We ran SevenNet-l3i5 (machine-learned potential) on WGeSi [I4mm] (-0.75% biaxial strain in the (001) plane) and found that its V/N is 14.3 Å³/atom.
We ran PBE on a sheet of Ge2SSe and found that its harmonic mean of the directional hole effective masses is 0.168 m_e.
When GaAlN2 [Cm] is calculated with PBEsol, the V/N is 10.9 Å³/atom.
We ran AM05 on Ge4Si [R-3m] and found that its V/N is 22.5 Å³/atom.
When EuBi3 [P4/mmm] (-1.5% biaxial strain in the (001) plane) is calculated with r2SCAN (remark: doubtful: the k-mesh, or the interpolation on it, may be too coarse), the E(ε) − E(0) is 1.679 meV/atom and the mean biaxial stress (tension positive) is -0.740 GPa.
We ran PBEsol on Hf2Nb2VC5 [R3m] (at 1.5 GPa) and found that its V/N is 11.0 Å³/atom.
When PtPdSn8 [C222] (+1% uniaxial strain along [100]) is calculated with PBE, the density of electronic states g(E) within roughly 0.2 eV on either side of the Fermi level is 0.354 states/eV per atom, the E(ε) − E(0) is 0.596 meV/atom and the longitudinal stress in uniaxial tension (+) or compression (−) is 0.829 GPa.
We ran PBE+D3(BJ) on LiGaBr4 [Cmmm] and found that its V/N is 25.1 Å³/atom.
When Ti3GeO8 [Cm] (-3% biaxial strain in the (100) plane) is calculated with GFN1-xTB (tight binding), the V/N is 10.6 Å³/atom.
When Ge2Sc2Te5 [Cm] is calculated with LDA, the formation energy from the elements is -0.70 eV atom⁻¹.
When ZrW2N3 [P-3m1] is calculated with PET-OMAD-S (machine-learned potential), the GH is 90.66 GPa, the Hill Young's modulus EH is 249.7 GPa, the C11 is 451.2 GPa, the C12 is 249.2 GPa, the C13 is 309.4 GPa and the C33 is 404.7 GPa.
We ran PBE on a two-dimensional crystal of HfZrSnS6 (+1.2% biaxial strain in its plane) and found that its electron affinity χ is 5.94 eV.
When KNaFeF4 [Fmm2] is calculated with HSE06, the highest spin magnetic moment among all atomic sites is 3.403 Bohr magnetons.
We ran Tersoff (force field) on 4H-SiC (-0.8% biaxial strain in the (0001) plane) and found that its V/N is 10.2 Å³/atom. Measurements on unstrained SiC (R3m) find a volume of 10.35 Å³/atom (diffraction).
When ZrTiSiGe [Pmmm] (+2% uniaxial strain along [001]) is calculated with PBE, the density of electronic states g(E) within roughly 0.2 eV on either side of the Fermi level is 0.527 states/eV per atom, the mean Fermi speed is 3.489 10⁵ m/s, the E(ε) − E(0) is 1.460 meV/atom and the longitudinal stress in uniaxial tension (+) or compression (−) is 1.325 GPa.
When VSnS4 [P2/m] (on the lattice of VSnSe4) is calculated with PBE+D3(BJ), the magnetization M is 0.00 μB per atom.
When PdNiGe [P3m1] is calculated with PBEsol (remark: doubtful: it relaxed to a cell whose proportions differ from the given one's by over 8%), the formation energy from the elements is -0.35 eV atom⁻¹.
We ran r²SCAN+rVV10 on a two-dimensional crystal of Li3ScGa2S6 (on the lattice of Li3AlGa2S6) and found that its VBM depth below vacuum is 7.39 eV.
When BiSb3Se2Te4 [Cm] (+1.6% biaxial strain in the (001) plane, other dimensions held) is calculated with HSE06@PBE (remark: doubtful: the step to a band edge, which was taken from another method's bands, may not hold here), the calculated energy gap is 0.17 eV.
When dyscrasite (Ag3Sb) [Pmm2] (+0.5% biaxial strain in the (001) plane) is calculated with r2SCAN, the V/N is 19.8 Å³/atom. In the lab, unstrained Ag3Sb (Pmm2) shows a volume of 18.93 Å³/atom (diffraction).
We ran LDA on erniggliite (Tl2As2SnS6) (+1.2% biaxial strain in the (0001) plane) and found that its harmonic mean of the directional hole effective masses is 1.442 m_e.
When PbZnSSe [P3m1] (on the lattice of PbCdSSe) is calculated with LDA, the CBM effective mass is 0.38 m_e.
We ran PBEsol on AlCu2InO4 [C2/m] (remark: doubtful) and found that its harmonic mean of the directional hole effective masses is 2.801 m_e.
We ran PET-OMat-S (machine-learned potential) on Sc2InN3 [I4/mmm] and found that its V/N is 12.1 Å³/atom.